[DFT (r2SCAN)] TiWCoPt [Pmmm, #47], point defect Ta_Ti, substituted fraction x = 1/8: ΔE_sub = 0.26 eV
[HISS] Au8CuIn2 [Immm], (001) surface, 17.7 Å film: mean density of states in a window of roughly ±0.2 eV centred on EF = 0.267 states/eV per atom
[DFT (r2SCAN)] MgCdZn4Te6 [P3m1]: lattice parameter along the a axis = 4.407 Å, c-axis length = 21.75 Å
[DFT (PBEsol)] CoSb₂O₆ [P-31m, #162] (remark: not the ground state): elastic stiffness c44 = 52.21 GPa, largest on-site spin moment = 2.612 μ_B, isotropic Poisson ratio (VRH) = 0.323, longitudinal sound velocity vl (polycrystalline) = 5.902 km s⁻¹, polycrystalline shear wave velocity = 3.020 km s⁻¹, elastic Debye temperature θD = 446.8 K [experiment: CoSb2O6 (P42/mnm): ordered moment 3.3 μB (powder, for Co, neutron diffraction)]
[DFT (r2SCAN)] Pt6Zn8Al [R-3]: mean density of states in a window of roughly ±0.4 eV centred on EF = 0.358 states/eV per atom
[DFT (PBEsol)] Hf₅C₄N [Immm, #71]: computed E_gap = 0.00 eV
[HSEsol] Sr2FeAuO6 [R-3], (11-20) surface, 5.6 Å film (remark: not the ground state; doubtful: this k-mesh is coarse for a metal): ionization energy = 6.25 eV
[DFT (PBEsol)] (100) TaSi₂C₃ surface [I-4m2, #119], d_slab = 6.3 Å: specific surface energy = 1.95 J m⁻²
[HSE12] Ta5W4Pt [P4/mmm], (110) surface, 9.1 Å film: computed E_gap = 0.00 eV
[hybrid DFT (HSE06)] wurtzite InAs, point defect Cr_In, substituted fraction x = 1/18 (remark: doubtful: it includes the strain energy of another functional's geometry): ΔE_sub = 1.39 eV
[rev-vdW-DF2] tsumoite (BiTe), point defect Au_Bi (site 2 of 3), substituted fraction x = 1/18: computed highest occupied to lowest unoccupied eigenvalue gap = 0.000 eV
[HSEsol] Y₂HfIr₃ [P4/mmm, #123], point defect Pt_Ir (12-fold site), substituted fraction x = 1/27 (remark: doubtful): mean density of states in a window of roughly ±0.4 eV centred on EF = 0.281 states/eV per atom
[hybrid DFT (HSE06)] RbKOsO2F4 [Cm]: mass density = 4.740 g cm⁻³, angle β between the conventional lattice vectors a and c = 92.37 °
[LDA (VWN)] (100) Ag₅Sn surface [Cmmm, #65], d_slab = 8.4 Å: computed E_gap = 0.00 eV
[DFT (r2SCAN)] (110) Sc₅Pd₄Al surface [P4/mmm, #123], d_slab = 4.6 Å (remark: doubtful): mean density of states in a window of roughly ±0.2 eV centred on EF = 0.809 states/eV per atom
[DFT (PBEsol)] TaNbPt₂Si₂ [Pmn2₁, #31]: formation enthalpy = -0.82 eV/atom